Simulation summary

Task: estimate the r2SCAN result for Ba3SiO in Pnma.
Answer: formation enthalpy -1.40 eV/atom

Task: estimate the r2SCAN result for InAlSb2 in P-4m2, tetragonal.
Answer: formation enthalpy -0.25 eV/atom

Q: What does r2SCAN give for Nb3Te in P4/nmm, tetragonal?
A: The formation enthalpy is -0.24 eV/atom.

Task: estimate the r2SCAN result for V54C in P4/mmm, tetragonal (spin-paired calculation).
Answer: formation enthalpy -0.02 eV/atom

Q: What does HSE06 give for Sr2GaTaO6 in P4/mbm?
A: The formation enthalpy is -2.83 eV/atom.

Task: estimate the r2SCAN+U result for Ca16SnV15O48 in P-1, triclinic.
Answer: formation enthalpy -2.92 eV/atom

Task: estimate the r2SCAN result for Pd7Ge in Fm-3m.
Answer: formation enthalpy -0.19 eV/atom

As measured, RhGe (Pnma) has a formation enthalpy of -113.8 kJ/mol (direct synthesis calorimetry).
Q: What does r2SCAN give for B20 RhGe?
A: The formation enthalpy is -0.49 eV/atom.

Task: estimate the r2SCAN result for Ba3O2Br in P21/m, monoclinic.
Answer: formation enthalpy -2.49 eV/atom

Task: estimate the r2SCAN result for TaMo8 in I4/mmm, tetragonal.
Answer: formation enthalpy -0.06 eV/atom

Q: What does r2SCAN give for ZnTi6N4 in R-3m, rhombohedral?
A: The formation enthalpy is -1.52 eV/atom.

Q: What does HSE06 give for TlNdSe2 in R-3m, rhombohedral?
A: The formation enthalpy is -1.56 eV/atom.

Task: estimate the PBEsol result for Sm3SbO7 in Cmcm.
Answer: formation enthalpy -2.96 eV/atom

Task: estimate the r2SCAN result for CoNiGe in P63/mmc, hexagonal.
Answer: formation enthalpy -0.07 eV/atom

Task: estimate the r2SCAN+rVV10 result for Bi6WO12 in R-3, rhombohedral.
Answer: formation enthalpy -1.59 eV/atom

Q: What does r2SCAN+rVV10 give for Cd7ZnTe8 in F-43m, cubic?
A: The formation enthalpy is -0.52 eV/atom.

Q: What does r2SCANh give for Mg7Zn16BeS24 in Pm, monoclinic?
A: The formation enthalpy is -1.21 eV/atom.

Measurements on LaAsO4 (P21/c) find a formation enthalpy of -1556.9 kJ/mol (298 K).
Q: What does r2SCAN+rVV10 give for monazite-type LaAsO4?
A: The formation enthalpy is -2.66 eV/atom.

Q: What does r2SCAN give for TaNb2Be9 in R-3m, rhombohedral?
A: The formation enthalpy is -0.25 eV/atom.

Q: What does r2SCAN give for W3Fe3N in Fd-3m, cubic?
A: The formation enthalpy is -0.05 eV/atom.

Task: estimate the r2SCAN result for Fe2P-type Pt2Ge (spin-paired calculation).
Answer: formation enthalpy -0.36 eV/atom

Q: What does PBEsol give for Sc3ZrN4 in Cmmm, orthorhombic?
A: The formation enthalpy is -2.09 eV/atom.

In experiments on NbN (ε, hexagonal, P63/mmc), the formation enthalpy is -236.6 kJ/mol.
Task: estimate the r2SCAN result for delta-NbN (spin-paired calculation).
Answer: formation enthalpy -1.11 eV/atom

Task: estimate the r2SCAN result for Ca2Ni6As5 in I4/mmm, tetragonal.
Answer: formation enthalpy -0.60 eV/atom

Task: estimate the r2SCAN result for Mn3Fe3Ge2 in P-6m2.
Answer: formation enthalpy -0.04 eV/atom

Q: What does r2SCAN give for Ni7PtSi8 in P-1, triclinic?
A: The formation enthalpy is -0.50 eV/atom.

Q: What does r2SCAN give for TaBeB in P63/mmc, hexagonal?
A: The formation enthalpy is -0.71 eV/atom.

Q: What does r2SCAN give for β-CdP2 in P43212?
A: The formation enthalpy is -0.20 eV/atom.

In experiments on CdGeP2 (I-42d), the formation enthalpy is -0.252 eV/atom.
Q: What does r2SCAN+rVV10 give for chalcopyrite CdGeP2 in I-42d, tetragonal?
A: The formation enthalpy is -0.16 eV/atom.

Task: estimate the r2SCAN+rVV10 result for MgZn2Se3 in Cc, monoclinic.
Answer: formation enthalpy -1.02 eV/atom

Q: What does r2SCAN+rVV10 give for GdZnAlGe2 in P3m1, trigonal?
A: The formation enthalpy is -0.51 eV/atom.

Task: estimate the r2SCAN+rVV10 result for Cd(SH)Br in P63mc, hexagonal.
Answer: formation enthalpy -0.64 eV/atom